{"compound": "Mo2O12TeW", "space_group": "I4mm", "method": "PBE", "volume [Å³/atom]": 14.0}
{"compound": "rock-salt TiC", "space_group": "Fm-3m", "method": "SCAN", "density of states within about 0.2 eV of the Fermi level [states/eV per atom]": 0.127}
{"compound": "Ge2SSe", "space_group": "P21/m", "method": "optB88-vdW", "calculated smallest direct gap [eV]": 1.139, "expt.": "Ge2SSe (alloy, Pnma): smallest direct gap 1.38 eV (polarised absorption and photoreflectance)"}
{"compound": "Al2SSe", "space_group": "P63mc", "system": "two-dimensional (2D) nanosheet, 3 ML", "method": "LDA", "remark": "doubtful", "electron affinity [eV]": 4.22}
{"compound": "CoFe3Ni8", "space_group": "Pmmm", "system": "Au replacing Ni (site 2 of 5), doped with 6.25% gold", "method": "PBE", "lattice constant a [Å]": 3.561, "lattice constant b [Å]": 3.626, "lattice constant c [Å]": 10.62, "mean distance from the doped site to its 12 nearest neighbours [Å]": 2.579, "change in volume per atom [%]": 3.090}
{"compound": "B6N3As2P", "space_group": "Cm", "method": "PBEsol", "density [g/cm³]": 4.361, "mean distance to the nearest neighbour [Å]": 1.692, "lattice constant a [Å]": 15.33, "lattice constant b [Å]": 2.930, "lattice constant c [Å]": 4.879, "β of the conventional cell [°]": 90.14}
{"compound": "CoNiSi4(100)", "space_group": "C2/m", "system": "12.4 Å slab", "method": "optB88-vdW", "remark": "doubtful: it includes the strain energy of another functional's geometry", "surface energy [J/m2]": 1.44}
{"compound": "KS2Sb(001)", "space_group": "C2/c", "system": "14.8 Å slab", "method": "HSE06@PBE", "calculated band gap [eV]": 2.12, "expt.": "bulk KS2Sb (C2/c): band gap 1.67 eV (polycrystal, 300 K, database entry flagged as not calculated)"}
{"compound": "In2TeSe", "space_group": "R3m", "system": "sheet, 1 layer", "method": "PBE+D3(BJ)", "hole mass (harmonic mean over directions) [m_e]": 0.221}
{"compound": "vacancy-ordered double perovskite Cl6Cs2Sn", "space_group": "Fm-3m", "system": "In replacing Sn, 1 out of 4", "method": "MACE-MPA-0 (machine-learned potential)", "substitution energy [eV]": 0.38}
{"compound": "AgBiS2(11-20)", "space_group": "R-3m", "system": "8.0 Å slab", "method": "HSE06@PBE", "calculated smallest direct gap [eV]": 1.509}
{"compound": "H3LiMg(11-20)", "space_group": "R3c", "system": "7.4 Å slab", "method": "r2SCAN", "electron affinity [eV]": 2.17}
{"compound": "Bi3GeSbSe7", "space_group": "P3m1", "system": "neutral Ge antisite on the Se site (site 7 of 7), 36-atom host supercell, chemical potentials taken from the elemental phases", "method": "PBE", "remark": "doubtful: it includes the strain energy of another functional's geometry", "defect formation energy [eV]": 2.07}
{"compound": "LaTe3", "space_group": "Cmcm", "method": "PBE", "calculated band gap [eV]": 0.00, "expt.": "band gap 0 eV (a metal, no gap)"}
{"compound": "RuCuAl4", "space_group": "I422", "method": "PET-MAD-S 1.6 (machine-learned potential)", "remark": "doubtful: the cell is unstable against strain in DFT", "bulk modulus [GPa]": 106}
{"compound": "SrTiO3", "space_group": "P4/mbm", "method": "PBEsol", "lattice constant a [Å]": 5.509, "lattice constant c [Å]": 3.896}
{"compound": "SiSn(0001)", "space_group": "P-6m2", "system": "H-capped slab of thickness 7.0 Å", "method": "SCAN", "electron affinity [eV]": 3.97}
{"compound": "C5Si4Sn", "space_group": "R3m", "system": "neutral vacancy on the Si sublattice (site 2 of 4), supercell size: 30 atoms", "method": "PBEsol", "mean outward shift of the defect site's first shell of neighbours [Å]": 0.251, "largest shift of a host atom [Å]": 0.300}
{"compound": "PRu2Sb(100)", "space_group": "Pmn21", "system": "6.3 Å slab", "method": "PBE", "mean distance to the nearest neighbour [Å]": 2.359, "distance between the film's outermost nuclei [Å]": 6.017, "shortest distance between two atoms [Å]": 2.239}
{"compound": "CuPdSn2(010)", "space_group": "Pnnm", "system": "3.5 Å slab", "method": "PBE", "work function [eV]": 4.30}
{"compound": "Al7Te10", "space_group": "R32", "system": "neutral vacancy on the Te sublattice (site 1 of 5), supercell size: 34 atoms", "method": "PBE0@PBE", "calculated widest gap near the Fermi level [eV]": 2.230, "calculated gap between filled and empty levels [eV]": 2.230}
{"compound": "Nb2O5", "space_group": "Pmmn", "method": "r2SCAN+rVV10", "volume [Å³/atom]": 13.9, "expt.": "Nb2O5 (C2/c): volume 11.91 Å³/atom (diffraction)"}
{"compound": "beta-NaS(11-20)", "system": "4.5 Å slab", "method": "r2SCAN", "surface energy [J/m2]": 0.41}
{"compound": "Br2Ca", "system": "slab model of the (001) surface, film thickness ~11 Å", "method": "LAK", "electron affinity [eV]": 2.04}